Cs3Tb2Br9 (R-3c): theory against experiment

### Volume
| source | value | notes |
|---|---|---|
| experiment | 36.05 Å³/atom | diffraction |
| r2SCAN+rVV10 | 36.16 Å³/atom | calculated |